## Zr3N4 (space group R-3m)
DFT-r2SCAN results
ΔH$_f$: -1.8 eV atom⁻¹

## MnFe$_2$Sn (space group Fm$\bar{3}$m)
DFT-r2SCAN results
remark: not the ground state; doubtful
lowest Γ-point phonon frequency excluding acoustic modes (imaginary reported as negative): 104.4 1/cm

## Sr$_2$CoZnO$_2$Se$_2$ (space group P3m1), uniaxial strain ∥ [11$\bar{2}$0]: -1%
CHGNet 0.3.0+D3(BJ) (machine-learned potential) results
remark: not the ground state
cell volume per atom: 20 Å³ per atom

## La$_3$InCu$_4$O$_8$ (space group R$\bar{3}$m)
DFT-PBEsol results
B$_0$: 114 GPa

## chalcopyrite AgInSe$_2$ (space group I$\bar{4}$2d), uniaxial strain ∥ [110]: -1.5%
PET-OMAD-S (machine-learned potential) results
remark: without LO-TO splitting
highest phonon wavenumber at q = 0 (without LO–TO splitting): 202 1/cm
measured: unstrained AgInSe2 (I-42d): highest zone-centre phonon 219 cm⁻¹ (single crystal, polarised far-infrared reflectivity at room temperature)

## YFe$_2$SiP (space group I4mm)
r2SCAN+rVV10 results
cell volume per atom: 14 Å³ per atom

## SrHg$_2$Al$_2$ (space group I4/mmm)
DFT-PBEsol results
density of states within about 0.2 eV of the Fermi energy: 0.356 states/eV per atom
arithmetic mean of the Voigt and Reuss shear moduli: 28.25 GPa
E$_{VRH}$: 73.66 GPa
single-crystal elastic constant C11: 99.14 GPa
single-crystal elastic constant C12: 32.95 GPa
single-crystal elastic constant C13: 52.65 GPa

## Sn$_3$Se$_4$Te$_2$ (space group P$\bar{3}$m1)
DFT (LDA) results
density of states within about 0.2 eV of the Fermi energy: 0.257 states/eV per atom

## Sr2CoO3 (space group Immm)
DFT-PBEsol results
B$_0$: 109 GPa

## BaSi6N8O (space group Imm2), at 3 GPa
DFT-r2SCAN results
cell volume per atom: 12 Å³ per atom

## Fr$_2$MnI$_5$Cl (space group I4mm)
DFT-r2SCAN results
density ρ: 5.104 g/cm3
avg. NN distance r$_{NN}$: 2.928 Å
unit-cell edge length a: 8.063 Å
lattice constant c: 11.72 Å
average distance from Cl to the nearest atom: 2.287 Å
average distance from I to the nearest atom: 2.739 Å

## Y$_2$ZrP$_3$ (space group I4/mmm)
DFT-HSE06 results
cell volume per atom: 21 Å³ per atom

## Hf$_3$TiC$_2$Ge$_2$ (space group P3m1)
PET-OMat-S (machine-learned potential) results
single-crystal elastic constant C44: 113.1 GPa
Poisson's ratio (Voigt–Reuss–Hill average): 0.239
longitudinal wave velocity of the polycrystalline aggregate: 5.205 km s⁻¹
aggregate shear-wave velocity V$_S$: 3.048 km s⁻¹
Debye characteristic temperature from elastic data: 404.4 K

## BiSbSeTe2 (space group P2/m)
HSE06+D3(BJ) results
calculated E$_g$ (direct): 0.204 eV

## SrCuBr4 (space group I4/mcm)
DFT-r2SCAN results
calculated band-gap energy: 0.3 eV

## Pb$_2$Ge$_2$S$_3$Se (space group R$\bar{3}$m)
PET-OMAD-S (machine-learned potential) results
lowest Γ-point phonon frequency excluding acoustic modes (imaginary reported as negative): -60.36 1/cm

## LaIr$_2$In$_2$ (space group I4/mmm)
DFT-PBEsol results
ΔH$_f$: -0.2 eV atom⁻¹

## SrMg$_3$S$_4$ (space group Cmmm)
DFT-r2SCAN results
calculated E$_g$ (direct): 3.094 eV

## TiW$_2$Ru (space group Immm)
DFT-r2SCAN results
cell volume per atom: 15 Å³ per atom

## Ti$_4$ZrN$_4$ (space group I4/m)
DFT-r2SCAN results
B$_0$: 242 GPa

## AgYTe$_2$ (space group R3m)
r2SCAN+SOC results
cell volume per atom: 37 Å³ per atom

## Hf$_4$GaSi (space group I422)
WC results
calculated band-gap energy: 0.0 eV

## Mg$_4$Si$_3$GeN$_8$ (space group P1), under uniaxial strain of +2.4% in the [010] direction, other dimensions fixed
DFT-r2SCAN results
lowest Γ-point phonon frequency excluding acoustic modes (imaginary reported as negative): 195.0 1/cm
mean clamped-ion dielectric constant: 4.243
long-wavelength refractive index n$_∞$ averaged over polarisation directions: 2.060

## RbAg$_2$AuS$_2$ (space group C2/m), (010) plane strained biaxially by -0.8%
DFT-r2SCAN results
unit-cell edge length a: 10.29 Å
lattice parameter b: 5.821 Å
lattice constant c: 5.634 Å
density ρ: 5.535 g/cm3
avg. NN distance r$_{NN}$: 2.564 Å
min. Rb–1NN distance: 3.573 Å

## CaPtAuIn (space group R3m)
AM05 results
calculated band-gap energy: 0.0 eV

## Zn$_4$SeS$_2$Te (space group Cm), under uniaxial strain of +3.6% in the [100] direction, other dimensions fixed
PET-OMat-S (machine-learned potential) results
E$_{strain}$: 8.611 meV/atom
uniaxial stress (tension positive): 3.210 GPa

## KInO$_2$ (space group P$\bar{3}$m1)
DFT-HSE06 results
calculated E$_g$ (direct): 3.826 eV

## Ti4Co7Ni (space group P2/m)
TM results
density of states within about 0.4 eV of the Fermi energy: 1.375 states/eV per atom

## MoPt$_3$ (space group I4/mmm)
DFT-r2SCAN results
remark: without LO-TO splitting
highest phonon wavenumber at q = 0 (without LO–TO splitting): 180 1/cm

## In$_2$GaAlP$_4$ (space group Cm), (100) in-plane biaxial strain of -3.6%, no out-of-plane cell relaxation
DFT-r2SCAN results
remark: without LO-TO splitting
highest phonon wavenumber at q = 0 (without LO–TO splitting): 459 1/cm

## HfGa$_2$Al (space group I4/mmm)
DFT-HSE06 results
Debye characteristic temperature from elastic data: 405.6 K

## NaTbO$_2$ (space group I4$_1$/amd)
DFT-r2SCAN results
ΔH$_f$: -3.0 eV atom⁻¹